First-principles data

NaPrTe2 (I4/mcm) was studied in r²SCAN+rVV10, where its volume equals 29.3 Å³ per atom. When NaPrTe2 (Fd-3m) is measured, the volume is 33.19 Å³/atom (diffraction). La6Zn2O6Te2Se3 (#44) was studied in DFT (r2SCAN), where its volume equals 22.0 Å³ per atom. Within r²SCAN+rVV10, Ag2SnCl6 (R-3) is found to have a volume of 23.9 Å³ per atom. Within DFT (r2SCAN), Nb2WC3 (#189) is found to have a volume of 11.2 Å³ per atom. Cu3Cd2Al (#213) was studied in DFT (r2SCAN), where its volume equals 14.8 Å³ per atom. B27 YCu was studied in DFT (r2SCAN), where its volume equals 21.5 Å³ per atom. Within hybrid DFT (HSE06), Mg2ZnO3 (Immm) is found to have a volume of 9.4 Å³ per atom. rhombohedral double perovskite Ba2BiSbO6 was studied in DFT (r2SCAN), where its volume equals 15.7 Å³ per atom. As measured, it has a volume of 15.66 Å³/atom (diffraction). Within r²SCAN+rVV10, HfZrAuGe3Te (P4/nmm) (no spin) is found to have a volume of 19.3 Å³ per atom. Within DFT (r2SCAN), Mg2Ti2N (#164) is found to have a volume of 16.0 Å³ per atom. Within DFT (r2SCAN), HfNiSi (Pnma) is found to have a volume of 14.4 Å³ per atom. Within DFT (r2SCAN), W4Ni2Rh3Ir7 (#115) is found to have a volume of 14.0 Å³ per atom.